First-principles data

Compound, Symmetry, System, Functional, Remark, Result, lab value
Ti2CaSrO6, No. 123, -, LDA, -, calculated smallest direct gap 2.018 eV, -
Sr2BN2Cl, No. 166, -, PBEsol, -, static dielectric constant 7.9, -
ScLu2LaO6, No. 156, -, MACE-MPA-0 (machine-learned potential), -, elastic constant C11 215.4 GPa; elastic constant C12 156.4 GPa; elastic constant C13 99.71 GPa; elastic constant C33 165.2 GPa; elastic constant C44 71.39 GPa, -
GaHg2, No. 189, -, PBE, -, density of states within about 0.2 eV of the Fermi level 0.381 states/eV per atom, -
TiBaO3, No. 20, +1% uniaxial strain along [001], PBE, -, volume 13.9 Å³ per atom, unstrained TiBaO3 (R3m): volume = 12.84 Å³/atom (diffraction)
SbTe, P63/mmc, -, PBE+D3(BJ), -, density 5.520 g/cm³; mean distance to the nearest neighbour 3.039 Å; lattice constant a 5.263 Å; lattice constant c 6.253 Å; shortest distance from Sb to another atom 3.039 Å, -
SrMg2Sb2, P-3m1, -, optB88-vdW, -, volume 31.1 Å³ per atom, volume = 29.96 Å³/atom (diffraction)
Ti3ZrSi4, No. 36, +3% biaxial strain in the (100) plane, PBE, -, volume 16.3 Å³ per atom, -
Hf2SnZrSi2O12, No. 5, -, HSE06@PBE, -, calculated smallest direct gap 5.765 eV, -
MgCd2Mn3Te6, P4/mmm, at 3 GPa, LDA, -, density of states within about 0.4 eV of the Fermi level 0.457 states/eV per atom; spin polarisation near the Fermi level -21.55 %; largest spin moment on one atom 4.347 μB, -
ZrSi3O8, No. 156, -, PBEsol, -, volume 20.0 Å³ per atom, -
TiVSi2, Pmmm, -, PBEsol, doubtful: it includes the strain energy of another functional's geometry, formation energy -0.49 eV per atom, -
PbCaRuO4, I4mm, -, PBEsol, -, formation energy -1.60 eV per atom, -
B4 MgO, -, at 6 GPa, SCAN, -, volume 10.5 Å³ per atom, MgO (Fm-3m) at ambient pressure: volume = 9.34 Å³/atom (diffraction)
RuTiCa2O6, No. 25, -, HSE06, doubtful, net magnetic moment 0.20 μB per atom, -
Ba2FeMoSe6, I4/m, at 3 GPa, PBEsol, doubtful, net magnetic moment 0.20 μB per atom, -
SiC, No. 166, -, MEAM (force field), -, elastic constant C44 154.6 GPa; Poisson's ratio (Hill average) 0.061; longitudinal speed of sound in a polycrystal 10.59 km/s; transverse speed of sound in a polycrystal 7.242 km/s; elastic Debye temperature 1098 K, "SiC (3C, F-43m): Debye temperature = 1200 K (300 K); SiC (phase not stated): Poisson's ratio = 0.14 (ceramic grade SiC-3), longitudinal speed of sound = 11400 m/s (ceramic, sintered plate, average of nine points, ultrasonic pulse-echo), transverse speed of sound = 7.43 km/s (ultrasonic)"
Si2GeSn, No. 115, +2.4% biaxial strain in the (001) plane, HSE06, -, calculated smallest direct gap 0.538 eV, -
Ta2Zr, No. 139, -3% uniaxial strain along [001], LDA, -, "density of states within about 0.2 eV of the Fermi level 1.384 states/eV per atom; mean Fermi velocity 3.549 10⁵ m/s; energy relative to the unstrained cell 7.669 meV/atom; uniaxial stress, positive in tension -3.887 GPa", -
SnGeO4, No. 12, on the lattice of SnSiO4, PBEsol, doubtful, hole mass (harmonic mean over directions) 2.509 m_e, -
NaScBi2Sb2, Amm2, -, PET-MAD-S 1.6 (machine-learned potential), -, formation energy -0.38 eV per atom, -
Sn2CuCd3O8, No. 6, -, SevenNet-l3i5 (machine-learned potential), -, shear modulus (Hill average) 36.22 GPa; Young's modulus (Hill average) 98.44 GPa, -
Ba3HfSn2O9, P-3m1, -, SevenNet-l3i5 (machine-learned potential), -, volume 14.7 Å³ per atom, -
GaAlP2, No. 156, "+2% biaxial strain in the (0001) plane, other dimensions held", PET-MAD-S 1.6 (machine-learned potential), -, "energy relative to the unstrained cell 9.948 meV/atom; mean in-plane stress, positive in tension 3.750 GPa", -